| compound | space group | case | method | remark | result | measured |
|---|---|---|---|---|---|---|
| monoclinic RbNaH₂O₂ | Pm, monoclinic | under +1% of biaxial strain in the (001) plane (on the ordered crystal's own axes) | LDA | - | theoretical maximum bandgap in the neighbourhood of the Fermi energy 2.182 eV; theoretical energy of the lowest unoccupied state relative to the highest occupied state 2.182 eV | - |
| rhombohedral Zn₃CdCl₈ | R3̄m, rhombohedral | - | GLLB-SC | - | theoretical maximum bandgap in the neighbourhood of the Fermi energy 6.514 eV; theoretical energy of the lowest unoccupied state relative to the highest occupied state 6.514 eV | - |
| monoclinic In₅P₄Sb | Cm, monoclinic | neutral Sb_In defect (site 5 of 5), 30-atom cell | r2SCAN0 | - | theoretical maximum bandgap in the neighbourhood of the Fermi energy 0.853 eV; theoretical energy of the lowest unoccupied state relative to the highest occupied state 0.853 eV | - |
| rhombohedral TiSi₄C₅ | R3m, rhombohedral | - | HSEsol | - | theoretical maximum bandgap in the neighbourhood of the Fermi energy 1.574 eV; theoretical energy of the lowest unoccupied state relative to the highest occupied state 1.574 eV | - |
| hexagonal In₂TeSe | P6₃mc, hexagonal | - | HSEsol | - | theoretical maximum bandgap in the neighbourhood of the Fermi energy 0.803 eV; theoretical energy of the lowest unoccupied state relative to the highest occupied state 0.803 eV | - |
| In4Te5S | Cm | - | HSE06@PBE | - | theoretical maximum bandgap in the neighbourhood of the Fermi energy 1.280 eV; theoretical energy of the lowest unoccupied state relative to the highest occupied state 1.280 eV | - |
| Ge5Si7 | Cm | - | r2SCAN | - | theoretical maximum bandgap in the neighbourhood of the Fermi energy 0.781 eV; theoretical energy of the lowest unoccupied state relative to the highest occupied state 0.781 eV | - |
| rhombohedral Cu₄SnP₁₀ | R3m, rhombohedral | - | r2SCAN | - | theoretical maximum bandgap in the neighbourhood of the Fermi energy 0.586 eV; theoretical energy of the lowest unoccupied state relative to the highest occupied state 0.586 eV | - |
| KO3Br | R3m | Na substituting for K, 1 in 7 | LDA | - | theoretical maximum bandgap in the neighbourhood of the Fermi energy 2.649 eV; theoretical energy of the lowest unoccupied state relative to the highest occupied state 2.649 eV | - |
| spinel zinc indate | - | neutral Zn_In defect, 28-atom cell | HSE06 | - | theoretical maximum bandgap in the neighbourhood of the Fermi energy 2.096 eV; theoretical energy of the lowest unoccupied state relative to the highest occupied state 0.000 eV; net spin magnetisation per cell 1 μB; maximum site-projected spin moment 0.156 μB | - |
| orthorhombic GeSi₃O₈ | Cmmm, orthorhombic | - | HSE06@PBE | - | theoretical maximum bandgap in the neighbourhood of the Fermi energy 6.091 eV; theoretical energy of the lowest unoccupied state relative to the highest occupied state 6.091 eV | - |
| rhombohedral RbYS₂ | R3̄m, rhombohedral | neutral Vac_S defect, 28-atom cell | PBEsol | - | theoretical maximum bandgap in the neighbourhood of the Fermi energy 1.901 eV; theoretical energy of the lowest unoccupied state relative to the highest occupied state 0.000 eV | RbYS2 (R-3m): optical gap = 4.04 eV (at room temperature, from photoluminescence excitation spectra, on an Eu-doped single crystal) |
| wurtzite aluminum arsenide | P6₃mc, hexagonal | - | HSE06 | - | theoretical maximum bandgap in the neighbourhood of the Fermi energy 2.402 eV; theoretical energy of the lowest unoccupied state relative to the highest occupied state 2.402 eV | AlAs (F-43m): band gap = 2.15 eV (300 K) |
| WSSe | - | nanosheet | HSE06 | - | theoretical maximum bandgap in the neighbourhood of the Fermi energy 2.296 eV; theoretical energy of the lowest unoccupied state relative to the highest occupied state 2.296 eV | - |
| CdSnO3 | C2/m | - | mBJ | - | theoretical maximum bandgap in the neighbourhood of the Fermi energy 2.610 eV; theoretical energy of the lowest unoccupied state relative to the highest occupied state 2.610 eV | CdSnO3 (perovskite): band gap = 3.0 eV |
| orthorhombic TiWO₅ | Pmc2₁, orthorhombic | Ta_Ti defect, 1 in 4 | LAK | - | theoretical maximum bandgap in the neighbourhood of the Fermi energy 2.882 eV; theoretical energy of the lowest unoccupied state relative to the highest occupied state 0.000 eV | - |
| trigonal W₂SSe₃ | P3m1, trigonal | - | HSEsol | - | theoretical maximum bandgap in the neighbourhood of the Fermi energy 1.341 eV; theoretical energy of the lowest unoccupied state relative to the highest occupied state 1.341 eV | - |
| orthorhombic CuBiSCl₂ | Cmcm, orthorhombic | - | r2SCAN+rVV10 | - | theoretical maximum bandgap in the neighbourhood of the Fermi energy 0.849 eV; theoretical energy of the lowest unoccupied state relative to the highest occupied state 0.849 eV | optical gap = 1.25 eV (at an unstated temperature, by diffuse reflectance, on a polycrystalline sample) |
| MgCd2Zn3O6 | C2 | - | PBEsol0 | - | theoretical maximum bandgap in the neighbourhood of the Fermi energy 2.636 eV; theoretical energy of the lowest unoccupied state relative to the highest occupied state 2.636 eV | - |
| GaB2Al3N6 | P31m | - | PBEsol | - | theoretical maximum bandgap in the neighbourhood of the Fermi energy 3.851 eV; theoretical energy of the lowest unoccupied state relative to the highest occupied state 3.851 eV | - |
| SnSSe | P21/m | P substituting for Se, 1 in 8 | r2SCAN+rVV10 | - | theoretical maximum bandgap in the neighbourhood of the Fermi energy 0.477 eV; theoretical energy of the lowest unoccupied state relative to the highest occupied state 0.245 eV | SnSSe (alloy, P-3m1): band gap = 1.59 eV (nanostructure, diffuse reflectance) |
| HfZr2TiO8 | C222 | neutral O vacancy (next to 1 Ti and 2 Zr), 36-atom cell | HSE06 | - | theoretical maximum bandgap in the neighbourhood of the Fermi energy 3.099 eV; theoretical energy of the lowest unoccupied state relative to the highest occupied state 1.536 eV | - |
| monoclinic Ge₂STe | Pm, monoclinic | under +0.8% of biaxial strain in the (001) plane (on the ordered crystal's own axes) | HSE06@PBE | - | theoretical maximum bandgap in the neighbourhood of the Fermi energy 0.355 eV; theoretical energy of the lowest unoccupied state relative to the highest occupied state 0.355 eV | - |
| HfSSe | - | nanosheet | LDA | - | theoretical maximum bandgap in the neighbourhood of the Fermi energy 0.531 eV; theoretical energy of the lowest unoccupied state relative to the highest occupied state 0.531 eV | - |
| tetragonal MnS (manganese sulfide) | I4̄m2, tetragonal | Ga_Mn defect, 1 in 16 | r2SCAN | - | theoretical maximum bandgap in the neighbourhood of the Fermi energy 1.678 eV; theoretical energy of the lowest unoccupied state relative to the highest occupied state 0.237 eV | - |
| trigonal Ga₃AlN₄ | P3m1, trigonal | under +3% of biaxial strain in the (0001) plane | HSE06 | - | theoretical maximum bandgap in the neighbourhood of the Fermi energy 3.265 eV; theoretical energy of the lowest unoccupied state relative to the highest occupied state 3.265 eV | Al0.25Ga0.75N (alloy): optical gap = 4.2 eV (film, nanostructure, 10 K, approximate absorption edge, waveguide layer in GaN quantum dot heterostructure, photoluminescence excitation) |
| trigonal W₄S₅Se₃ | P3m1, trigonal | neutral Vac_Se defect (site 3 of 3), 36-atom cell | GFN1-xTB (tight binding) | - | theoretical maximum bandgap in the neighbourhood of the Fermi energy 0.795 eV; theoretical energy of the lowest unoccupied state relative to the highest occupied state 0.795 eV | - |
| GaAlN2 | Pm | - | PBEsol | - | theoretical maximum bandgap in the neighbourhood of the Fermi energy 2.926 eV; theoretical energy of the lowest unoccupied state relative to the highest occupied state 2.926 eV | - |
| rhombohedral MgPbSSe | R3m, rhombohedral | As_S defect, 1 in 7 | PBE | - | theoretical maximum bandgap in the neighbourhood of the Fermi energy 0.688 eV; theoretical energy of the lowest unoccupied state relative to the highest occupied state 0.000 eV | - |
| cubic Ba₂TiSnO₆ | Fm3̄m, cubic | neutral Vac_Sn defect, 40-atom cell | LDA | doubtful: the moment doesn't fit the electron count, so bands are partly filled on this k-mesh | theoretical maximum bandgap in the neighbourhood of the Fermi energy 2.921 eV; theoretical energy of the lowest unoccupied state relative to the highest occupied state 0.000 eV | - |
| YLuF6 | P2/m | Zr substituting for Y, 1 in 4 | HSE06@PBE | - | theoretical maximum bandgap in the neighbourhood of the Fermi energy 7.500 eV; theoretical energy of the lowest unoccupied state relative to the highest occupied state 1.917 eV; net spin magnetisation per cell 1 μB; maximum site-projected spin moment 0.670 μB | - |
| monoclinic La₂TaNbO₈ | C2, monoclinic | Y_La defect (site 1 of 2), 1 in 4 | PBEsol | - | theoretical maximum bandgap in the neighbourhood of the Fermi energy 3.669 eV; theoretical energy of the lowest unoccupied state relative to the highest occupied state 3.669 eV | - |